* MnIn2F5 [Pbcn]: HSE06 theoretical bandgap energy 0.44 eV
* MgMn2B6 [Immm]: r2SCAN PDOS(EF) of manganese 3d orbitals per eV per atom of Mn 0.78, PDOS(EF) of boron 2p orbitals per eV per atom of B 0.14
* HgCdTe₂ [Pmn2₁]: r2SCAN+rVV10 shifted to the HSE06 gap refractive index at 589 nm for light polarized along a 3.22, real part of the refractive index for E ∥ b at 589 nm 3.19, refractive index along the c axis at 589 nm 3.21
* ScTiZn₂ [P4/mmm]: r2SCAN avg. Bader charge (Sc) 1.42 e, avg. Bader charge (Ti) 1.05 e, avg. Bader charge (Zn) -1.23 e
* HgUI4 [C2/c]: r2SCAN+rVV10 magnitude of the spin contribution to the uranium magnetic moment in the presence of SOC 1.95 Bohr magnetons
* Ti₆C₄Sb [Cmcm]: r2SCAN ρλ product along the least favorable axis 47.8 ×10⁻¹⁶ Ω m²
* Sc₂TiO₅ [Pnma]: r2SCAN scandium 3d occupation number per atom 1.1, Sc 3d-band center vs. VBM (occupied states) -2.41 eV, titanium 3d occupation number per atom 2.0, Ti 3d-band center vs. VBM (occupied states) -3.05 eV, oxygen 2p occupation number per atom 4.9, O 2p-band center vs. VBM (occupied states) -2.02 eV
* Hf3CuZn2 [P4/mmm]: r2SCAN EFG Vzz (Cu) -0.80 ×10²¹ V/m², EFG asymmetry (Cu) 0.00, absolute value of eQV_zz/h at the copper nucleus 4.23 MHz, highest nuclear quadrupole resonance frequency of copper 2.11 MHz, EFG Vzz (Zn) -0.14 ×10²¹ V/m², EFG asymmetry (Zn) 0.00
* Y3Pd4 [R-3]: r2SCAN Drude plasma energy ħΩ_p 2.87 eV, root-mean-square Fermi velocity 4.18 ×10⁵ m/s, bulk resistivity × electron mean free path 26.4 ×10⁻¹⁶ Ω m², minimum plasma energy ħω_p 2.81 eV, Drude plasma energy (maximum over directions) 2.99 eV, best-axis ρλ 24.1 ×10⁻¹⁶ Ω m²
* CsBa₂YCl₈ [P2/m]: r2SCAN+rVV10 average volume per atom 32.0 Å³/atom
* Sc₄Mg₃Pt [P4/mmm]: r2SCAN PDOS(EF) of scandium 3d orbitals per eV per atom of Sc 0.88, PDOS(EF) of platinum 5d orbitals per eV per atom of Pt 0.18
* HoIrSi₃ [I4mm]: r2SCAN average volume per atom 16.9 Å³/atom
* AgPtTe4 [C2/m]: r2SCAN+rVV10 unscreened free-carrier plasma energy ħω_p 4.43 eV, smallest eigenvalue of the unscreened plasma frequency tensor 3.90 eV, ħω of the lowest plasmon 17.66 eV, localised surface plasmon Q factor (−ε1/ε2) for 633 nm light 0.74, solar energy absorption of an opaque layer 30 %, luminous transmittance of a 10 nm thick film 22 %
* CeAu₂Ge₂ [C2/m]: r2SCAN total magnetic moment per atom 0.00 Bohr magnetons per atom; vs lab value: CeAu2Ge2 (ThCr2Si2-type tetragonal, I4/mmm): saturation moment per atom = 0.372 μB (single crystal, in a saturating field, 2 K, magnetisation isotherm)
* CoAuS₂ [R-3m]: r2SCAN avg. Bader charge (Co) 0.81 e, avg. Bader charge (Au) 0.16 e, avg. Bader charge (S) -0.49 e
* Ba₂PdPtO₆ [P-3m1]: r2SCAN avg. Bader charge (Ba) 1.65 e, avg. Bader charge (Pd) 1.35 e, avg. Bader charge (Pt) 1.45 e, avg. Bader charge (O) -1.02 e
* α-Nb₂C [Pnma]: r2SCAN intensity reflection coefficient at 450 nm 50 %, intensity reflection coefficient at 550 nm 52 %, intensity reflection coefficient at 633 nm 54 %, intensity reflection coefficient at 650 nm 54 %
* LaTiPO [P4/nmm]: r2SCAN DOS(EF) 0.48 per eV per atom
* KNpS₃ [Pm-3m], 237Np Mössbauer parameters: r2SCAN+rVV10 Np IS vs. NpAl₂ -21 mm/s
* Fe₅Sb(PO₄)₆ [P1]: r2SCAN+U elastic constant C24 -13.5 GPa, elastic constant C25 -2.9 GPa, elastic constant C26 -21.3 GPa, elastic constant C34 -14.2 GPa, elastic constant C35 -22.4 GPa, elastic constant C36 -5.6 GPa
* TlCdHfF₇ [Cmcm]: r2SCAN absolute value of eQV_zz/h at the hafnium nucleus 408 MHz, highest nuclear quadrupole resonance frequency of hafnium 87.2 MHz
* HfPt₃Al [C2/m]: r2SCAN ρλ product along the least favorable axis 30.3 ×10⁻¹⁶ Ω m²
* Ag₈Au [I4/mmm]: r2SCAN elastic constant C11 161 GPa, elastic constant C12 69.4 GPa, elastic constant C13 97.7 GPa, elastic constant C33 131 GPa, elastic constant C44 43.8 GPa, elastic constant C66 15.9 GPa
* LaPdCu₄ [P-6m2]: r2SCAN unscreened free-carrier plasma energy ħω_p 4.36 eV, smallest eigenvalue of the unscreened plasma frequency tensor 3.39 eV, localised surface plasmon Q factor (−ε1/ε2) for 633 nm light 0.34, solar energy absorption of an opaque layer 35 %, luminous transmittance of a 10 nm thick film 34 %, average interband contribution to Im(ε) in the 800–2500 nm range 48